Calculated properties

## PbGe3Si (space group No. 44), -3% axial strain in the [010] direction
r²SCAN results
electronic density of states near the Fermi level (within about 0.2 eV): 0.082 states/eV per atom
ΔE vs. the undeformed cell: 6.938 meV per atom
uniaxial tensile stress (negative in compression): -2.881 GPa

## Ga2SeS (space group No. 160)
HSE06+D3(BJ) results
computed lowest direct bandgap: 2.071 eV

## rock-salt titanium carbide, -1.5% axial strain in the [001] direction
LDA results
average volume per atom: 9.6 A^3/atom
measured: unstrained TiC (Fm-3m): volume 10.13 Å³/atom (diffraction)

## FeNiZn2 (space group No. 123)
vdW-DF results
electronic density of states near the Fermi level (within about 0.2 eV): 0.545 states/eV per atom
mean Fermi velocity ⟨vF⟩: 4.136 10⁵ m/s
spin polarization near EF: -39.70 %
largest local spin magnetic moment μ_spin: 2.505 μB

## gadolinium niobate (GdNbO4) (space group No. 141)
PBEsol results
lowest zone-centre optic mode frequency (negative when imaginary): 79.46 cm^-1

## boron sulfide (B2S3) (space group No. 36), +0.5% axial strain in the [100] direction
HSE12s results
computed bandgap energy: 3.16 eV
measured: unstrained B2S3 (phase not stated): band gap 3.7 eV

## HfZr3C2N2 (space group No. 47)
PBEsol results
average volume per atom: 12.1 A^3/atom

## KRhSe2 (space group R-3m)
PBEsol results
hole effective mass mh* harmonically averaged over directions: 1.133 m0
Hill shear modulus: 30.97 GPa
VRH-averaged elastic modulus E: 78.92 GPa
stiffness matrix element C11: 129.7 GPa
stiffness matrix element C12: 40.14 GPa